bixbyite In2O3 in Ia-3 by HSE06+D3 -> elastic constant C33 269 GPa, elastic constant C44 69.2 GPa, elastic constant C66 69.2 GPa
ReB4 in P63/mmc by r²SCAN+rVV10 -> elastic constant C33 1067 GPa, elastic constant C44 193 GPa, elastic constant C66 240 GPa
andradite garnet Ca3Fe2Si3O12 by BEEF-vdW -> elastic constant C33 237 GPa, elastic constant C44 71.3 GPa, elastic constant C66 71.3 GPa [lab value: C44 85 GPa (andradite, garnet, single crystal, 298 K, 96 mol% andradite)]
half-Heusler ZrNiSn in F-43m by OFR2 -> elastic constant C33 253 GPa, elastic constant C44 72.9 GPa, elastic constant C66 72.9 GPa
YNi2B2C in I4/mmm by r²SCANh -> elastic constant C33 274 GPa, elastic constant C44 69.2 GPa, elastic constant C66 128 GPa [lab value: C33 261 GPa (single crystal, 300 K, resonant ultrasound spectroscopy), C44 64.4 GPa (300 K, ultrasound), C66 140 GPa (77 K, ultrasonic phase method)]
pyrite-type NiS2 in Pa-3 by PBE+U -> elastic constant C33 141 GPa, elastic constant C44 55.6 GPa, elastic constant C66 55.6 GPa
hexagonal Fe2P by MS2 -> elastic constant C33 349 GPa, elastic constant C44 149 GPa, elastic constant C66 117 GPa
zinc-blende CuBr by revPBE -> elastic constant C33 44.9 GPa, elastic constant C44 17.7 GPa, elastic constant C66 17.7 GPa [lab value: C44 14.7 GPa]
hexagonal close-packed Tm by optB86b-vdW -> elastic constant C33 96.5 GPa, elastic constant C44 31.0 GPa, elastic constant C66 31.5 GPa [lab value: C33 81.5 GPa (ultrasonic velocities at room temperature), C44 28.2 GPa (ultrasonic velocities at room temperature)]
DyVO4 in I41/amd by PBE0 -> elastic constant C33 334 GPa, elastic constant C44 50.6 GPa, elastic constant C66 19.1 GPa [lab value: C66 15 GPa (tetragonal I4_1/amd, 298 K, Brillouin scattering)]
B27 FeB by DFT (PBE) -> elastic constant C33 509 GPa, elastic constant C44 207 GPa, elastic constant C66 195 GPa
hexagonal HfB2 by RPBE -> elastic constant C33 426 GPa, elastic constant C44 247 GPa, elastic constant C66 256 GPa